[SOGGA11] W2CrMn (space group Fm-3m) (remark: doubtful): elastic Debye temperature = 376.4 K
[SOGGA11-X] SrCdSCl2 (space group P2/m, no. 10): calculated smallest direct gap = 4.604 eV
[DFT-PBEsol] Ta2MoSi2C5 (space group P3m1, no. 156), ordered P3m1 structure with 36% unlike-atom pairs: volume = 12.2 Å³ per atom
[DFT-r2SCAN] Pb6S2SeTe3 (space group C2/m, no. 12), (001) plane strained biaxially by +1.5%: longest distance from Pb to its first shell of neighbours = 3.274 Å, strain normal to the (001) plane = -1.581 %
[HSE06+BSE] PbH3BrClF (space group Pnma): binding energy of the lowest direct exciton = 2.692 eV
[DFT-HSE06] ordered Hg0.5Zn0.5S (space group P63mc, no. 186): calculated smallest direct gap = 1.202 eV
[DFT (LDA)] CdPb4Se5 (space group I4/mmm): energy of formation = -0.50 eV per atom
[DFT-PBEsol] ScIrCoGe (space group F-43m): density of states within about 0.2 eV of the Fermi level = 0.329 states/eV per atom, mean Fermi velocity = 4.370 10⁵ m/s, spin polarisation near the Fermi level = 85.72 %, shear modulus (Hill average) = 61.61 GPa, Young's modulus (Hill average) = 166.8 GPa, elastic constant C11 = 247.8 GPa
[PET-OMat-S (machine-learned potential)] C15 LaOs2: volume = 19.5 Å³ per atom [measured: volume = 19.29 Å³/atom (diffraction)]
[mBEEF] intermetallic HfFeCd4 (space group F-43m, no. 216) (remark: not the ground state): density of states within about 0.2 eV of the Fermi level = 0.548 states/eV per atom, spin polarisation near the Fermi level = 1.65 %, largest spin moment on one atom = 3.008 μB
[SevenNet-0 (machine-learned potential)] Ag2NiGeSe4 (space group Pmn21, no. 31) (remark: without LO-TO splitting): top optical phonon = 228 cm⁻¹
[rev-vdW-DF2] WMo2O8 (space group P-3m1), +1% biaxial strain in the (001) plane: lattice constant c = 6.001 Å, density = 4.889 g/cm³, mean distance to the nearest neighbour = 1.801 Å, shortest distance from W to its first shell of neighbours = 1.948 Å, longest distance from W to its first shell of neighbours = 1.948 Å, strain normal to the (001) plane = -2.052 %
[DFT-PBEsol] AlAsO4 (space group C2): mean electron mass = 0.69 electron masses
[DFT-r2SCAN] strontium zirconium antimonide (SrZrSb) (space group I4/mmm, no. 139), (001) plane strained biaxially by +3.6%: calculated band gap = 0.00 eV
[DFT-r2SCAN] Ag2MnGeSe4 (space group I-42m, no. 121): shear modulus (Hill average) = 14.10 GPa, Young's modulus (Hill average) = 38.89 GPa, elastic constant C11 = 64.00 GPa, elastic constant C12 = 48.58 GPa, elastic constant C13 = 46.86 GPa, elastic constant C33 = 70.35 GPa
[DFT-r2SCAN] barium cadmium oxide (Ba3CdO4) (space group Cmmm, no. 65): mean electron mass = 0.35 electron masses
[HSE06+D3(BJ)] ErSeI (space group Pmmn, no. 59), (001) plane strained biaxially by -0.5% (remark: not the ground state; doubtful): calculated band gap = 2.84 eV
[SevenNet-l3i5 (machine-learned potential)] potassium neodymium oxide (KNdO2) (space group R-3m, no. 166): energy of formation = -2.62 eV per atom
[r2SCAN+D4] C4H3BrN2 (space group P21/c), at 1 GPa: calculated smallest direct gap = 3.566 eV
[r2SCAN-L] SbGa3P2As2 (space group R3m, no. 160): density of states within about 0.2 eV of the Fermi level = 0.353 states/eV per atom
[DFT-PBEsol] Ga3B5N6Sb2 (space group Pm, no. 6) (remark: doubtful: the cells may differ in a second way, such as a distortion that only some of them made, so their differences needn't come from the stated change): lattice constant a = 5.041 Å, lattice constant b = 6.089 Å, lattice constant c = 6.831 Å, density = 4.679 g/cm³, mean distance to the nearest neighbour = 1.603 Å, shortest distance from B to its first shell of neighbours = 1.391 Å
[DFT-r2SCAN] ordered Sn0.4Ge0.6Se (space group Immm, no. 71), (001) plane strained biaxially by -3%: calculated band gap = 0.00 eV [measured: Sn0.4Ge0.6Se (Pnma): band gap = 1.05 eV (nanostructure, diffuse reflectance)]
[WC] intermetallic Fe2In (space group P-3m1, no. 164), with the lattice vectors of Fe2Al: net moment = 1.46 μB per atom
[rVV10] FeBr3 (space group R-3), at 0.5 GPa: net moment = 0.00 μB per atom